Calculated properties

According to r2SCAN, SrSiN2 (P21/c, monoclinic) has a formation energy of -1.39 eV per atom.

At the r2SCAN level, Sc3Ni (Pnma, orthorhombic) shows a formation energy of -0.26 eV per atom.

At the r2SCANh level, Sn8MoO12(SO4)7 (C2, monoclinic) shows a formation energy of -1.56 eV per atom.

At the PBEsol level, Ti3C2Sb (P63/mmc, hexagonal) shows a formation energy of -0.83 eV per atom.

According to r2SCAN+rVV10, Ag3Sc(PO4)2 (C2/m) has a formation energy of -2.08 eV per atom.

According to vdW-DF-cx, tetradymite-type Bi2Te2Se (R-3m, rhombohedral) has a formation energy of -0.29 eV per atom. When it is measured, the formation enthalpy is -101.6 kJ/mol, or -0.2106 eV/atom (powder, 298 K, EMF of concentration cells).

At the r2SCAN level, K3In2Te4 (Pnnm, orthorhombic) shows a formation energy of -0.91 eV per atom.

At the r2SCAN level, Ti3NbGe2C2 (P3m1, trigonal) shows a formation energy of -0.82 eV per atom.